DFT results

rutile hafnium(IV) oxide, -1% [100] uniaxial strain / WC / average volume per atom: 12.5 A^3/atom; vs measured: unstrained HfO2 (P21/c): volume 11.53 Å³/atom (diffraction)
tetragonal BiYO2Te in I4mm / MACE-MPA-0 (machine-learned potential) / average volume per atom: 20.2 A^3/atom
orthorhombic MgCaAsI in Pmm2, (001) biaxial strain, ε = +1% / AM05 / average volume per atom: 36.7 A^3/atom
monoclinic TiNb2HfC4 in C2/m / LDA / average volume per atom: 10.9 A^3/atom
rutile-type ZrO2 in P42/mnm / PBEsol / average volume per atom: 12.7 A^3/atom; vs measured: ZrO2 (P21/c): volume 11.88 Å³/atom (diffraction)
NiZnSn2 in P-3m1 / PET-OMat-S (machine-learned potential) / average volume per atom: 19.7 A^3/atom
trigonal ordered Sn0.25Ge0.625Si0.125 in P3m1 / MACE-MPA-0 (machine-learned potential) / average volume per atom: 25.8 A^3/atom
trigonal Sn3S5Se in P3m1, (0001) biaxial strain, ε = -0.75% / LDA / average volume per atom: 21.8 A^3/atom